DFT results

Calculations on ZnO (zinc oxide) (P3m1, no. 156) with LAK yield a calculated direct band gap of 1.404 eV. Experimentally, ZnO (wurtzite, P63mc) has a band gap of 3.4 eV (300 K).
With B3PW91, we obtain for HgMg4Se5 (R-3m, no. 166) a calculated direct band gap of 1.872 eV and a median energy of optical excitations of 6.343 eV.
With r2SCAN, we obtain for Sc2Si2O7 (scandium disilicate) (Fd-3m, no. 227) (lattice fixed to that of Sc2Ti2O7) a calculated direct band gap of 3.761 eV.
With r2SCAN, we obtain for Al3In4Sb4As3 (Imm2, no. 44) (lattice fixed to that of Ga4Al3Sb4As3) a calculated direct band gap of 1.018 eV.
Calculations on SO2 (sulfur dioxide) (P21, no. 4) (under 1 GPa pressure) with HSE06+D3 yield a calculated direct band gap of 4.731 eV.
Calculations on Na4ZnP2 (R-3m) with PBEsol yield a calculated direct band gap of 1.030 eV.
Calculations on Al5GaAs4Sb2 (P3m1, no. 156) (sheared by +5.4% between the [0001] and [1-100] axes) with MS0 (remark: doubtful: the cell may not be fully relaxed) yield a calculated direct band gap of 0.242 eV.
With HSE06, we obtain for In2Al4As3P3 (P3m1) (+1.5% biaxial strain in the (0001) plane) a calculated direct band gap of 1.820 eV, a harmonic average of the effective mass of holes over crystal directions of 0.294 mₑ, a strain-induced change in total energy of 5.121 meV/atom and an average in-plane stress (tensile positive) of 2.310 GPa.
With LAK, we obtain for InRbI4O12 (C2, no. 5) a calculated direct band gap of 3.834 eV.
Calculations on CaB2S4 (Cccm, no. 66) with HSE06 yield a calculated direct band gap of 3.319 eV.
With GW (G₀W₀@HSE06), we obtain for SiC (P3m1) a calculated direct band gap of 3.816 eV. As measured, SiC (3C, F-43m) has a smallest direct gap of 6.0 eV (298 K).
Calculations on LiNb3O8 (lithium triniobate) (P21/c, no. 14) with HSE06 yield a calculated direct band gap of 4.672 eV. When LiNb3O8 (P21/c) is measured, the band gap is 3.71 eV (powder, diffuse reflectance).